PBEsol run on Cd5S3Se2 (R3m, no. 160) finished: directionally averaged hole effective mass (harmonic mean) = 0.247 m_0
PBE run on Heusler Co2MnGa (Fm-3m, no. 225) finished: magnetic moment = 1.02 μ_B/atom; vs experimental value: saturation moment per atom = 1.01 μB (cubic Heusler)
r2SCAN run on alpha-TiO (C2/m) finished: cell volume per atom = 10.7 Å^3/atom; vs experimental value: volume = 10.80 Å³/atom (diffraction)
PBEsol run on CoCu2Al (Immm, no. 71), +1.5% (001) biaxial strain, out-of-plane dimension fixed (remark: doubtful) finished: E_strain = 6.416 meV atom⁻¹
r2SCAN run on AgLaO2 (I41/amd, no. 141), lattice parameters set to AgNdO2 values finished: calculated Eg^dir = 1.910 eV
MEAM (force field) run on B2 CoFe (Pm-3m), -3.6% biaxial strain in the (001) plane (remark: without LO-TO splitting) finished: highest-frequency Γ mode without LO–TO splitting = 300 cm⁻¹
LDA run on InGa3Se4 (P3m1, no. 156), -1.5% isotropic strain within the (0001) plane finished: average electron effective mass = 0.09 m_0
MACE-MPA-0 (machine-learned potential) run on TiSi3O8 (R-3m), -2.25% biaxial strain in the (11-20) plane, other dimensions held finished: E_strain = -17.87 meV atom⁻¹, direction-averaged in-plane stress σip (positive for tension) = 1.138 GPa
r2SCAN run on vacancy-ordered double perovskite Cs2WCl6 (Fm-3m, no. 225) finished: electronic density of states near the Fermi level (within about 0.2 eV) = 1.402 states/eV per atom, GH = 6.37 GPa, VRH-averaged elastic modulus E = 16.42 GPa, c11 = 19.04 GPa, c12 = 9.87 GPa, c44 = 7.95 GPa
rigid-ion Morse (force field) run on Ba3Ti2ZrO9 (Cmmm, no. 65), -2.4% (001) biaxial strain, out-of-plane dimension fixed finished: E_strain = 20.68 meV atom⁻¹, direction-averaged in-plane stress σip (positive for tension) = -10.98 GPa
PBE run on LiNi2InF8 (I422, no. 97) finished: magnetic moment = 0.33 μ_B/atom
PBEsol run on SnSi3CGe3 (Amm2) finished: calculated VBM–CBM gap = 0.00 eV
optB88-vdW run on ZrNBr, sheet finished: EA = 4.76 eV
MACE-MPA-0 (machine-learned potential) run on Al4B4Sb5As3 (P3m1, no. 156) finished: GH = 30.72 GPa, VRH-averaged elastic modulus E = 80.95 GPa, c11 = 107.1 GPa, c12 = 49.78 GPa, c13 = 52.05 GPa, c33 = 152.2 GPa
PET-OMat-S (machine-learned potential) run on ZrSe (P63/mmc, no. 194) finished: softest optical mode frequency at q = 0 (negative if unstable) = 143.1 cm⁻¹
PBE run on CoVO4 (Cmmm, no. 65) finished: calculated density = 5.175 g cm⁻³, average nearest-neighbor distance = 1.883 Å, unit cell dimension a = 6.230 Å, lattice parameter b = 6.312 Å, c-axis length = 2.837 Å, average Co-site bond length (6 nearest neighbors) = 1.882 Å
r2SCAN+rVV10 run on MoSSe (P-6m2), -0.5% uniaxial strain along [11-20] finished: calculated Eg^dir = 1.016 eV
PBE0@PBE run on AlB3N4 (P-4m2, no. 115), +3% (110) biaxial strain, out-of-plane dimension fixed finished: calculated VBM–CBM gap = 5.05 eV
PET-MAD-S 1.6 (machine-learned potential) run on Ir2Au2Ga3Al3 (Pm, no. 6) finished: cell volume per atom = 16.5 Å^3/atom
PBEsol run on BaSrZr2O6 (Amm2) finished: E_f = -3.38 eV per atom
vdW-DF-C09 run on RuNiBi2 (P-3m1) finished: softest optical mode frequency at q = 0 (negative if unstable) = 109.8 cm⁻¹
SevenNet-0 (machine-learned potential) run on Sc3C2Br (P-3m1, no. 164) finished: cell volume per atom = 15.7 Å^3/atom
r2SCAN+rVV10 run on Ge3ZrSn2O9 (Cmmm, no. 65) finished: average electron effective mass = 0.67 m_0
MACE-MPA-0 (machine-learned potential) run on Ce2CoAgIn (Pmc21, no. 26) finished: E_f = -0.29 eV per atom
PBEsol run on Be2Cd4SeTe5 (Pmm2) (remark: without LO-TO splitting) finished: highest-frequency Γ mode without LO–TO splitting = 445 cm⁻¹
PBEsol run on Ga3P2As (Cc), -3% biaxial strain in the (001) plane, other dimensions held finished: calculated VBM–CBM gap = 1.10 eV
SevenNet-0 (machine-learned potential) run on Pd2Ge (P63/mmc), at 15 GPa finished: cell volume per atom = 14.2 Å^3/atom
PBE run on PtPd3SiGe3 (Pm, no. 6), -1% isotropic strain within the (001) plane finished: unit cell dimension a = 5.732 Å, lattice parameter b = 3.567 Å, c-axis length = 6.315 Å, calculated density = 9.778 g cm⁻³, average nearest-neighbor distance = 2.493 Å, min. Ge–1NN distance = 2.518 Å
PBEsol run on BaPbZr2O6 (Pmm2, no. 25), +1.5% isotropic strain within the (100) plane finished: E_strain = 5.120 meV atom⁻¹, direction-averaged in-plane stress σip (positive for tension) = 3.758 GPa
PBEsol run on In3PAs2 (P3m1, no. 156), P3m1 chemical order, 33% hetero-pairs finished: configurational energy (P63mc ordering taken as zero) = -0.079 meV atom⁻¹
r2SCAN run on TaNbBi2 (Imm2, no. 44) finished: E_f = 0.40 eV per atom
PBEsol run on IrRh2Co9 (P-62m), +0.75% biaxial strain in the (0001) plane (remark: doubtful: the average over energy may be far from the value at the Fermi level itself, and can even change the other way) finished: electronic density of states near the Fermi level (within about 0.4 eV) = 1.152 states/eV per atom